First-principles data

When CsI (Pm-3m) is measured, the volume is 47.62 Å³/atom (diffraction). When CsI [Fm-3m] is calculated with LDA, the volume per atom is 51.7 Å^3/atom.